Crystal & Space group & System & Theory & Remark & Result & experimental value \\
\hline
HfTi$_2$ZrSe$_7$Te & - & two-dimensional (2D) nanosheet & MACE-MPA-0 (machine-learned potential) & - & E$_{form}$ -1.17 eV atom⁻¹ & - \\
TaMoC$_2$ & Imm2 & (100) surface plane, 8.8 Å film & r2SCAN meta-GGA & - & calculated VBM–CBM gap 0.00 eV & - \\
rock salt zinc oxide & Fm$\bar{3}$m & (110) surface plane, 7.6 Å film & rigid-ion Morse (force field) & - & surface energy 1.95 J/m² & - \\
HfZrC$_2$ & Pmmn & (010) surface plane, 4.6 Å film & DFT (PBE) & doubtful & work function φ 3.06 eV & - \\
WMoSe4 & P-6m2 & neutral Mo-on-W antisite, 24-atom cell & HSE06@PBE & - & calculated maximum gap around the Fermi energy 1.236 eV; calculated gap between the highest occupied and lowest unoccupied levels 1.236 eV & Mo0.5W0.5Se2 (monolayer, P63/mmc): optical gap 1.57 eV (monolayer, 300 K, photoluminescence) \\
SnSiC$_2$ & P6$_3$mc & (11$\bar{2}$0) surface plane, 8.4 Å film & HSE06 hybrid DFT & - & EA 4.06 eV & - \\
HfW$_2$TiO$_8$ & Cmmm & (010) surface plane, 10.3 Å film & revPBE & - & calculated VBM–CBM gap 0.00 eV & - \\
SiGe & Cm & - & AM05 & - & calculated maximum gap around the Fermi energy 0.457 eV; calculated gap between the highest occupied and lowest unoccupied levels 0.457 eV & Si0.5Ge0.5 (alloy, amorphous): optical gap 1.45 eV (film, hydrogenated a-Si,Ge:H, about 50 at.% Ge, glow discharge, Tauc plot) \\
In$_2$Ga$_3$As$_5$ & Cm & Va$_\text{As}^{0}$ (site 2 of 5), 30-atom cell, from the pure elements & revPBE+D3 & doubtful: it includes the strain energy of another functional's geometry & defect formation enthalpy ΔH$_f$ 1.92 eV & - \\
NaCl-type strontium telluride & - & (001) surface plane, 13.4 Å film & r2SCAN meta-GGA & - & EA 2.44 eV & SrTe (Fm-3m): electron affinity 2.4 eV (temperature dependence of conductivity and thermionic emission) \\
WS2 & P63/mmc & sheet, 3 layers & PBE+D3(BJ) & - & EA 3.97 eV & WS2 (R3m): electron affinity 3.62 eV (film, 1 layer, inverse photoemission with UPS) \\
Mn$_2$Co$_3$Ni$_3$ & P$\bar{4}$m2 & Cu$_\text{Ni}$ (next to 4 Co, 4 Mn and 4 Ni), 16.7% Cu & PW91 & - & electronic density of states near the Fermi level (within about 0.4 eV) 1.301 states/eV per atom; spin polarisation in the vicinity of the Fermi level 5.47 %; total spin moment per cell 20.16 μB; largest on-site spin moment 2.944 μB & - \\
GeBi$_2$Te$_4$ & R$\bar{3}$m & - & DFT (PBEsol) & doubtful: it includes the strain energy of another functional's geometry & E$_{form}$ -0.18 eV atom⁻¹ & formation enthalpy -149.8 kJ/mol (298 K, EMF) \\
YTiSi & P4/nmm & (100) surface, 10.1 Å film & r2SCAN meta-GGA & doubtful & work function φ 3.48 eV & - \\
Al$_2$AsSb & R3m & Ge$_\text{Sb}$, 1 in 7 & r2SCAN meta-GGA & - & substitution energy 0.86 eV & - \\
Hf$_3$Ge$_2$ & P4/mbm & - & r2SCAN+D3(BJ)-ATM & - & electronic density of states near the Fermi level (within about 0.4 eV) 0.573 states/eV per atom & - \\
α-iron & - & - & r2SCAN+rVV10 & - & electronic density of states near the Fermi level (within about 0.4 eV) 0.713 states/eV per atom; spin polarisation in the vicinity of the Fermi level -40.83 %; largest on-site spin moment 2.587 μB & ordered moment 2.22 μB (bcc, for Fe, polarised neutron diffraction) \\
Mn$_2$CoNiP$_2$ & P2$_1$/m & Fe$_\text{Mn}$ (site 1 of 2), 25% Fe & DFT (PBEsol) & - & cell parameter a 5.708 Å; b-axis length 3.438 Å; unit cell dimension c 6.574 Å; average distance from the dopant site to its 13 nearest neighbors 2.582 Å; relative change in volume per atom -1.091 % & - \\
4H-silicon carbide & P6$_3$mc & (10$\bar{1}$0) surface plane, 10.7 Å film, hydrogen-capped & DFT-LDA & doubtful: it includes the strain energy of another functional's geometry & surface formation energy with respect to the bulk and H$_2$ molecules -0.295 J/m² & - \\
SnGeSiN4 & - & (100) film, about 14 Å thick (on the ordered crystal's own axes), with Pb for the outermost Sn & DFT (PBE) & - & EA 5.15 eV & - \\
CoNiGe2 & Pmc21 & (010) surface, 11.9 Å film & rev-vdW-DF2 & - & electronic density of states near the Fermi level (within about 0.2 eV) 0.400 states/eV per atom & - \\
tantalum disilicide (TaSi$_2$) & - & film, in (001) orientation,, about 8 Å thick, with Al for the outermost Si & DFT (PBEsol) & - & mean NN distance 2.671 Å; vertical distance between the top and bottom atoms 6.814 Å; minimum distance d$_{min}$ from a substitution site to any atom in the rest of the slab 2.701 Å & - \\
SrLaPd$_4$As$_4$ & C2/m & - & DFT (PBEsol) & without LO-TO splitting & highest-frequency Γ mode without LO–TO splitting 229 cm^-1 & - \\
silver (Ag) & Fm$\bar{3}$m & (111) surface plane, 4.7 Å film & WC & doubtful & electronic density of states near the Fermi level (within about 0.2 eV) 0.296 states/eV per atom & - \\
Cu3Au-type AuAg$_3$ & - & (111) surface plane, 4.8 Å film & PBE+D4 & doubtful & electronic density of states near the Fermi level (within about 0.2 eV) 0.281 states/eV per atom & - \\
Ti$_4$NbN$_5$ & Immm & - & PET-OMat-S (machine-learned potential) & - & E$_{form}$ -1.61 eV atom⁻¹ & - \\
Li2GeTeO6 & R3 & neutral Ge vacancy, 40-atom cell, from the pure elements & r2SCAN meta-GGA & doubtful: it includes the strain energy of another functional's geometry & defect formation enthalpy ΔH$_f$ 11.61 eV & - \\
TiSn$_2$Se$_6$ & P$\bar{3}$m1 & Sn$_\text{Ti}^{0}$, 36-atom cell, from the pure elements & PET-MAD-S 1.6+D3(BJ) (machine-learned potential) & - & defect formation enthalpy ΔH$_f$ 2.49 eV & - \\
Si$_5$CGe$_4$ & R3m & (11$\bar{2}$0) surface plane, 3.8 Å film & DFT-LDA & doubtful: it includes the strain energy of another functional's geometry & surface energy 0.86 J/m² & - \\
LiTiO$_2$ & I4$_1$/amd & Li$_\text{Ti}^{0}$, 32-atom cell, from the pure elements & DFT (PBE) & - & defect formation enthalpy ΔH$_f$ 0.05 eV & - \\
aluminum nitride (AlN) & P$\bar{6}$m2 & two-dimensional (2D) nanosheet, 2 layers & DFT-LDA & doubtful & EA 3.32 eV & AlN (phase not stated): electron affinity 1.9 eV (clean surface, approximate) \\
MgZn$_3$O$_4$ & Pm$\bar{3}$m & - & DFT (PBE) & - & low-frequency dielectric constant 23.0 & - \\